HSE06+D3 run on monoclinic In₂AlGaSSe₃ [#8] finished: density = 4.637 g/cm³, mean distance to the nearest neighbour = 2.445 Å, lattice constant a = 16.97 Å, lattice constant b = 3.811 Å, lattice constant c = 6.652 Å, β of the conventional cell = 97.63 °
HSE06 run on tetragonal Mg₄In₃Ga [#123] finished: density of states within about 0.2 eV of the Fermi level = 0.362 states/eV per atom
r²SCAN run on Sc2Ru3Ni [R-3m] finished: resistivity times mean free path, ρλ (along c) = 71.29 10⁻¹⁶ Ω m²
PBEsol run on monoclinic SrGe₅Te₆ [#12] (remark: doubtful) finished: hole mass (harmonic mean over directions) = 0.108 m_e
LDA run on cubic MgTiCu₂ [#225] finished: volume = 14 Å³ per atom
MS-PBEl run on tetragonal Ti₂PdIn [#123] finished: density of states within about 0.2 eV of the Fermi level = 1.035 states/eV per atom, mean Fermi velocity = 3.580 10⁵ m/s
HSE06 run on rhombohedral LuScAsTe [#160] finished: energy of formation = -1.5 eV per atom
HSE06 run on MgGa4As4Se [R3m] finished: computed band gap = 1.1 eV
PBEsol run on monoclinic KYSe₂ [#12] (remark: doubtful: it relaxed to a cell whose proportions differ from the given one's by over 8%) finished: computed band gap = 1.8 eV
PBEsol run on trigonal B₂NP [#156], under biaxial strain of +2% in the (101̄0) plane finished: energy relative to the unstrained cell = 12.19 meV/atom, mean in-plane stress, positive in tension = 11.02 GPa
r²SCAN run on triclinic GaPS₂TeSe [#1] (remark: without LO-TO splitting) finished: top optical phonon = 507 cm⁻¹
SevenNet-l3i5 (machine-learned potential) run on V2Pd5Rh [I4/mmm] finished: shear modulus (Hill average) = 74.84 GPa, Young's modulus (Hill average) = 199.2 GPa, elastic constant C11 = 323.3 GPa, elastic constant C12 = 107.5 GPa, elastic constant C13 = 157.6 GPa, elastic constant C33 = 271.7 GPa
r²SCAN run on tetragonal Ag₂ZnGeTe₄ [#82] finished: computed smallest direct gap = 0.410 eV
PBEsol run on tetragonal Zr₈Fe₃Ge [#89] finished: bulk modulus = 113 GPa
r²SCAN run on rutile HfO2 [P42/mnm] finished: volume = 12 Å³ per atom [experiment: HfO2 (P21/c): volume = 11.53 Å³/atom (diffraction)]
LDA run on tetragonal Cs₂SeI₄ [#139] (remark: without LO-TO splitting) finished: top optical phonon = 155 cm⁻¹
PBEsol run on hexagonal CSi₃ [#187] (remark: without LO-TO splitting) finished: top optical phonon = 740 cm⁻¹
HSE06+D3(BJ) run on triclinic SbPO₂F₆ [#2] finished: lowest optical phonon at the zone centre (negative if imaginary) = 32.31 cm⁻¹
PET-OMat-S (machine-learned potential) run on monoclinic MgTeSe₄ [#13] finished: energy of formation = -0.3 eV per atom
rVV10 run on ScSb3STe5 [R3m] finished: volume = 31 Å³ per atom
PBEsol run on orthorhombic CSi₉ [#44] finished: transverse speed of sound in a polycrystal = 5.262 km/s, elastic Debye temperature = 665.8 K
r²SCAN run on rhombohedral Ga₅PAs₃Sb [#160], +0.75% uniaxial strain parallel to [112̄0] (remark: doubtful: so small a gap may close between the k-points) finished: computed band gap = 0.1 eV
TASK run on SrBaNBr [R-3m] finished: mean electron mass = 0.60 electron masses
MACE-MPA-0 (machine-learned potential) run on rhombohedral K₂BaSnI₆ [#146], -0.8% uniaxial strain parallel to [112̄0] finished: energy relative to the unstrained cell = 0.103 meV/atom, uniaxial stress, positive in tension = -0.080 GPa
LDA run on cubic TiCrNiAl [#216], +1.2% uniaxial strain parallel to [001] finished: net moment = 0.7 μB per atom
HSE06 run on tetragonal Li₂LaAlO₄ [#121] finished: computed band gap = 6.6 eV
PBEsol run on trigonal Al₂BP₂As [#156] (remark: doubtful) finished: mean electronic relative permittivity = 9.790, long-wavelength refractive index (mean over directions) = 3.129
PBEsol run on CaSnO3 [C2/m] finished: static permittivity = 12 [experiment: CaSnO3 (Pnma): static permittivity = 14 (ceramic)]
vdW-DF-C09 run on orthorhombic Ga₂InAsSb₂ [#44] finished: energy of formation = -0.1 eV per atom
PBEsol run on Na4BaSb2 [R-3m] finished: volume = 31 Å³ per atom
r²SCAN run on tetragonal CoIr₂NiSi₂ [#82] finished: density = 11.43 g/cm³, mean distance to the nearest neighbour = 2.335 Å, lattice constant a = 5.454 Å, lattice constant c = 10.91 Å, mean distance from Ir to its 4 nearest neighbours = 2.378 Å, mean distance from Co to its 4 nearest neighbours = 2.340 Å
GLLB-SC run on Sn3SeS5 [R3], -2.25% uniaxial strain along [11-20], other dimensions held finished: computed smallest direct gap = 2.340 eV